PBE+D3(BJ) run on LaI3 (R-3) finished: volume per atom = 46.1 A^3/atom
PBE run on TaNbW2O8 (Cmmm) finished: D(E) averaged from about 0.4 eV below to about 0.4 eV above EF = 0.363 states/eV per atom
HSE06@PBE run on ordered Ge0.5Si0.5O2 (Cmmm), (100) facet, 12.3 Å thick film finished: EA = 4.99 eV
PBE run on PdSeS (Pca2_1) (remark: doubtful: it relaxed to a cell whose proportions differ from the given one's by over 8%) finished: volume per atom = 23.4 A^3/atom
PBE run on BaEuO2 (P4/mmm) finished: elastic Debye temperature θD = 313.9 K
SCAN run on ordered GaSe0.5S0.5, sheet finished: calculated energy band gap = 2.47 eV
vdW-DF run on AuCu3Sn4 (P2/m), In incorporated on the Sn sublattice (In_Sn) (next to 2 Au and 4 Cu), 1 out of 16 (remark: doubtful: it includes the strain energy of another functional's geometry) finished: ΔE_sub = -0.11 eV
PBE run on LaVN2F2 (Imma), (110) facet, 10.7 Å thick film (remark: doubtful: it includes the strain energy of another functional's geometry) finished: γ_surf = 0.50 J m⁻²
PBEsol run on antiperovskite Ca3PbO (Pm-3m) finished: heat of formation = -1.64 eV per atom
PBEsol run on ordered Al0.75Ga0.25P0.5As0.5 (Pm) finished: heat of formation = -0.47 eV per atom
r2SCAN+SOC run on Nb4CN2 (I-4m2) (remark: doubtful: it includes the strain energy of another functional's geometry) finished: heat of formation = -0.96 eV per atom
r2SCAN run on ordered Ga0.5Al0.5P (P-4m2), neutral Al antisite on the Ga site (Al_Ga), pure-element reservoirs, 32-atom supercell (remark: doubtful: it includes the strain energy of another functional's geometry) finished: defect formation energy = -0.50 eV
MACE-MPA-0 (machine-learned potential) run on VPt3 (Pm-3m), W incorporated on the vanadium sublattice (W_V), 1 out of 8 finished: ΔE_sub = 1.14 eV
PBEsol run on WGeSi, (110) film, film thickness ~14 Å finished: work function = 4.45 eV
PBEsol run on ordered InAs0.8Sb0.2 (R3m), (11-20) facet, 6.6 Å thick film finished: EA = 4.54 eV
HSE06 run on rutile TiO2 finished: calculated energy band gap = 3.34 eV; vs measured: band gap = 3.0 eV (rutile, bulk)
LDA run on Ga4Te5S (P1) (remark: doubtful: it includes the strain energy of another functional's geometry) finished: formation energy referenced to the Cc phases of Ga2S3 and Ga2Te3 = 20.78 meV per atom
PBEsol run on MgSiN2 (P3m1) finished: a-axis lattice constant = 3.086 angstrom, unit-cell parameter c = 5.272 angstrom, density = 3.071 g/cm3, mean distance to the closest neighbouring atom = 1.785 angstrom, shortest interatomic distance = 1.641 angstrom; vs measured: MgSiN2 (Pna21): density = 3.12 g/cm³ (X-ray density, X-ray powder diffraction)
HSE06@PBE run on tetragonal BaSnF4, sheet, 2 ML finished: calculated energy band gap = 4.35 eV
PBEsol run on Nb2CN (R-3m), (10-10) facet, 5.4 Å thick film finished: mean distance to the closest neighbouring atom = 2.022 angstrom, film thickness (nucleus to nucleus) = 4.361 angstrom, shortest interatomic distance = 1.957 angstrom
revPBE run on rhombohedral Bi (R-3m), (0001) surface, 11.6 Å film (remark: doubtful) finished: D(E) averaged from about 0.2 eV below to about 0.2 eV above EF = 0.085 states/eV per atom
TASK run on InN (F-43m) finished: calculated energy band gap = 0.16 eV; vs measured: band gap = 0.61 eV (zincblende, direct)
LDA run on MgZnO2 (R-3m), (11-20) surface, 7.4 Å film finished: γ_surf = 2.12 J m⁻²
EAM (force field) run on γ-TiCu (P4/nmm) finished: volume per atom = 14.8 A^3/atom; vs measured: volume = 14.22 Å³/atom (diffraction)
PET-OMAD-S (machine-learned potential) run on Au2CuSn3 (P-3m1), (10-10) surface, 11.1 Å film finished: γ_surf = 0.72 J m⁻²
PBE run on InSe, sheet finished: EA = 3.79 eV
PW91 run on TiNbRu2 (P4/mmm), (110) facet, 8.6 Å thick film (remark: doubtful: it includes the strain energy of another functional's geometry) finished: γ_surf = 2.14 J m⁻²
PBEsol run on chalcopyrite-type ZnGeP2, (110) facet, 7.8 Å thick film (remark: doubtful: it includes the strain energy of another functional's geometry) finished: γ_surf = 0.85 J m⁻²
r2SCAN run on TlAlPAs (P3m1), (11-20) surface, 12.3 Å film finished: EA = 4.24 eV
PBE run on guanajuatite (Bi2Se3), (001) facet, 11.4 Å thick film finished: EA = 4.23 eV
LDA run on CaZnBiF (P4/nmm), (100) facet, 4.2 Å thick film finished: γ_surf = 0.52 J m⁻²
SevenNet-0 (machine-learned potential) run on HfTi2GeO8 (Pm) finished: heat of formation = -2.80 eV per atom